Simulation summary

intermetallic Co2PtNi4 in Imm2 | PBEsol+DMFT | calculated energy gap 0.00 eV
C7H3F2N in P2_1/m, at 6 GPa | HSE06+D3 | calculated energy gap 4.03 eV
LaAlHfO5 in C2/c | HSE06 | calculated energy gap 5.09 eV
NiAs-type IrSn | OFR2 | calculated energy gap 0.00 eV
zinc indium antimonide Zn2InSb2 in I4/mmm | LDA (VWN) | calculated energy gap 0.00 eV
calcium arsenide CaAs in P-62m | PBEsol | calculated energy gap 0.00 eV
iron tin telluride Fe3SnTe2 in P6_3/mmc | HSE03 | calculated energy gap 0.00 eV
MoSi4C5 in R3m, +1% biaxial strain in the (0001) plane | LDA | calculated energy gap 0.00 eV
BaSrZrTaO6 in P4/nmm, +0.75% shear strain between [001] and [110] | r2SCAN+SOC | calculated energy gap 0.00 eV
silver zinc niobium oxide AgZnNbO4 in I-4 | r2SCAN50 | calculated energy gap 6.97 eV
Co2Cu3 in R-3m | HSE12s | calculated energy gap 0.00 eV
Mn4Rh4CuIr3Si4 in P-43m | HSE06 | calculated energy gap 0.00 eV
uranium iridium silicide UIrSi in Pnma, +1.5% biaxial strain in the (001) plane | PBEsol | calculated energy gap 0.00 eV
In2AuSb in Amm2 | HSE12s | calculated energy gap 0.00 eV
BaSrNi2Rh4In8 in P2/m, on the lattice of BaSrIr2Rh4In8 | HSE06 | calculated energy gap 0.00 eV
SnSi5N8 in Pm, +4.5% shear strain between [010] and [001] | HSE06 | calculated energy gap 4.63 eV
A15 V3Au in Pm-3n, +1% uniaxial strain along [001], other dimensions held | r2SCAN | calculated energy gap 0.00 eV [measured: unstrained V3Au (A15, Pm-3n): band gap = 0 eV (a metal, no gap)]
ZrSnPt2Se8 in P1, +2% biaxial strain in the (001) plane | evGW@r2SCAN | calculated energy gap 1.33 eV
magnesium cadmium zinc telluride MgCd2ZnTe4 in R3m, -2.25% biaxial strain in the (0001) plane | HSE06 | calculated energy gap 1.74 eV
gold silver indium antimonide Au3AgIn3Sb2 in I-4m2, -3% biaxial strain in the (110) plane | MGGAC | calculated energy gap 0.00 eV
titanium disulfide (TiS2) in P4_2/nmc | rVV10 | calculated energy gap 1.02 eV [measured: TiS2 (P-3m1): band gap = 0.2 eV (approximate, degenerate semiconductor)]
Cu2In2O2SSe in P4mm, on the lattice of Cu2Bi2O2SSe | HSE06+D3(BJ) | calculated energy gap 0.00 eV
Zn3V2O8 in R-3m, -1% biaxial strain in the (0001) plane | RS-DDH | calculated energy gap 5.10 eV [measured: unstrained Zn3V2O8 (Cmce): band gap = 2.96 eV (powder, UV-vis absorption edge with integrating sphere)]
strontium scandium oxide Sr3Sc4O9 in R3 | HSE06 | calculated energy gap 5.44 eV
C4N5O3 in P-1, at 4.5 GPa | LDA | calculated energy gap 0.00 eV
magnesium iron boride MgFe2B2 in I4/mmm | HSE06 (remark: not the ground state) | calculated energy gap 0.00 eV
Mg6SSeTe4 in P3m1, +2.25% shear strain between [0001] and [11-20] | SCAN0 | calculated energy gap 3.63 eV
Sb4SeO7 in P-1 | HSE06+D3(BJ) | calculated energy gap 0.71 eV
Al3Sb2As in Cmcm, +2.4% uniaxial strain along [001] | PBEsol | calculated energy gap 0.00 eV
TlSeO2F in P21/m, on the lattice of KSeO2F | HSE06 | calculated energy gap 3.48 eV
Hf2SnS4Te2 in P3m1 | r2SCAN-L | calculated energy gap 0.00 eV
intermetallic NbIr2Co in Cmcm | HSEsol | calculated energy gap 0.00 eV